We ran DFT (PBEsol) on a neutral Mn vacancy in Na2MnCoAs2 (P-4m2) (24-atom cell) (remark: doubtful) and found that its density of states within about 0.4 eV of the Fermi level is 0.526 states/eV per atom, its spin polarisation near the Fermi level is 5.33 %, its net spin moment of the cell is 2.277 μB and its largest spin moment on one atom is 2.334 μB.
We ran r2SCAN+D3(BJ) on a BiSb<sub>3</sub>S<sub>2</sub>Te<sub>4</sub>(010) slab (Cm, monoclinic) (8.3 Å thin film) and found that its electron affinity is 4.00 eV.
When a BeZnO<sub>2</sub>(110) slab (I-42d, tetragonal) (7.6 Å thin film) is calculated with HSE06@PBE, the computed band gap is 4.37 eV.
We ran DFT (PBE) on ordered Mg<sub>0.5</sub>Hg<sub>0.5</sub>Se<sub>0.75</sub>Te<sub>0.25</sub> (P3m1, trigonal) and found that its lattice constant a is 4.430 Å and its lattice constant c is 14.37 Å.
When copper (Cu) is calculated with DFT (PBEsol), the volume is 11.5 Å³/atom. When it is measured, the volume is 11.81 Å³/atom (diffraction).
We ran WC on a neutral titanium interstitial in delta′-dititanium nitride (supercell of 30 atoms, under nitrogen-rich conditions) (remark: doubtful: it includes the strain energy of another functional's geometry) and found that its formation energy is 6.58 eV.
When a CoNiSi<sub>2</sub>(010) slab (Pmc2<sub>1</sub>, orthorhombic) (17.2 Å thin film) is calculated with r2SCAN meta-GGA, the density of states within about 0.2 eV of the Fermi level is 0.357 states/eV per atom.
When Na<sub>4</sub>SiGeS<sub>5</sub>O (Cm, monoclinic) is calculated with DFT (PBE), the mean electron effective mass is 0.52 m_e.
We ran DFT (PBE) on a L10 NiPt(110) slab (P4/mmm, tetragonal) (3.8 Å thin film) and found that its density of states within about 0.2 eV of the Fermi level is 1.585 states/eV per atom, its spin polarisation near the Fermi level is -56.78 % and its largest spin moment on one atom is 0.822 μB.
When vanadium on the titanium site in titanium mononitride (TiN) (site fraction 1/16) is calculated with PET-MAD-S 1.6 (machine-learned potential), the substitution energy is 1.49 eV.
We ran DFT-LDA on YTaC<sub>2</sub> (R-3m, rhombohedral) and found that its elastic constant C33 is 450.7 GPa and its elastic constant C44 is 179.6 GPa.
We ran LAK on Pb substituting for Al (site 2 of 2) in ScInAl4N6 (Cm) (1 in 12) and found that its net spin moment of the cell is 1 μB and its largest spin moment on one atom is 0.164 μB.